Simulation summary

Ni3 Pd1 Ru4 Si4 (Pm) was studied in r2SCAN meta-GGA, where its shortest center-to-vertex distance in the Ru coordination polyhedron equals 2.321 Å and its maximum distance from Ru to its first-shell neighbors equals 2.938 Å.

barium calcium tungsten oxide (I4/m) (-4.5% (110) biaxial strain) was studied in HSE06@PBE, where its computed band gap equals 4.66 eV. When unstrained Ba2CaWO6 (I4/m) is measured, the optical gap is 3.6 eV (at room temperature, from the onset of optical absorption).

Cl1 Hg2 I1 (I4mm) ([110] axis strained uniaxially by +3%) was studied in r2SCAN+D3(BJ), where its strain energy per atom equals 2.213 meV atom⁻¹ and its uniaxial stress (tension positive) equals 0.768 GPa.

Al1 Ga1 N2 (Pmn2_1) was studied in PET-MAD-S 1.6 (machine-learned potential), where its Voigt–Reuss–Hill shear modulus equals 118.7 GPa, its modulus of elasticity (Hill average) equals 295.8 GPa, its Hill-averaged Poisson ratio equals 0.246, its empirical Vickers hardness estimate equals 17.92 GPa, its polycrystalline longitudinal sound velocity equals 8.613 km s⁻¹ and its S-wave velocity of the polycrystalline material equals 4.997 km s⁻¹.

In1 S1 Se1 Tl1 (R3m) was studied in DFT (PBEsol), where its V/N equals 24.8 Å3/atom.

Within rigid-ion Morse (force field), ilmenite zinc tin trioxide (+2% (0001) biaxial strain) is found to have a strain energy per atom of 9.476 meV atom⁻¹ and a mean biaxial stress (tension positive) of 6.597 GPa.

Within PET-MAD-S 1.6 (machine-learned potential), Ba2 H3 N1 O6 (P-62m) ([0001] axis strained uniaxially by +2%) is found to have a V/N of 13.4 Å3/atom. As measured, unstrained Ba2 H3 N1 O6 (P-62m) has a volume of 13.09 Å³/atom (150 K, diffraction).

Within DFT (PBEsol), zirconium cobalt trihydride (Cmcm) (+1.5% (001) biaxial strain) is found to have a magnetic moment of 0.08 μB per atom.

Al3 In1 P4 (P-43m) was studied in DFT (PBEsol) (remark: without LO-TO splitting), where its highest phonon wavenumber at q = 0 (without LO–TO splitting) equals 424 cm^-1.

Sc1 Y1 (R-3m) was studied in DFT (PBEsol), where its average DOS within approximately ±0.2 eV of the Fermi level equals 1.719 states/eV per atom and its mean Fermi speed equals 2.655 10⁵ m/s.

A sheet of FeBr2 was studied in DFT-LDA, where its average DOS within approximately ±0.2 eV of the Fermi level equals 1.125 states/eV per atom, its spin polarisation near the Fermi level equals -100 % and its maximum local spin moment equals 3.457 Bohr magnetons.

Cu5 Nb1 (P6_322) was studied in r2SCAN meta-GGA, where its ρ equals 8.926 g/cm³, its nearest-neighbor distance averaged over all atoms equals 2.564 Å, its lattice constant a equals 4.519 Å, its length of lattice vector c equals 8.638 Å and its average distance from the Nb site to its 12 nearest neighbors equals 2.629 Å.